DFT results

Task: estimate the PET-OMAD-S (machine-learned potential) result for Ba2Cd (space group I4/mmm).
Answer: average volume per atom 43.7 Å³/atom
When it is measured, the volume is 46.23 Å³/atom (diffraction).

Q: What does PBEsol give for hexagonal close-packed Lu?
A: The average volume per atom is 27.6 Å³/atom.
As measured, it has a volume of 29.50 Å³/atom (diffraction).

Task: estimate the PBEsol result for Ag4Au2InSn (space group P3m1) (superlattice with a 2 + 2 repeat).
Answer: average volume per atom 18.5 Å³/atom

Q: What does HSE06+D3(BJ) give for Bi4TeSeS (space group R-3m) (superlattice with a 2 + 2 repeat)?
A: The average volume per atom is 29.2 Å³/atom.